How well do first-principles methods describe C6H4Cl3NO2S (P21/c)?

Volume. Calculations give 13.42 Å³/atom with r2SCAN+rVV10. Measurements give 14.51 Å³/atom (299 K, diffraction).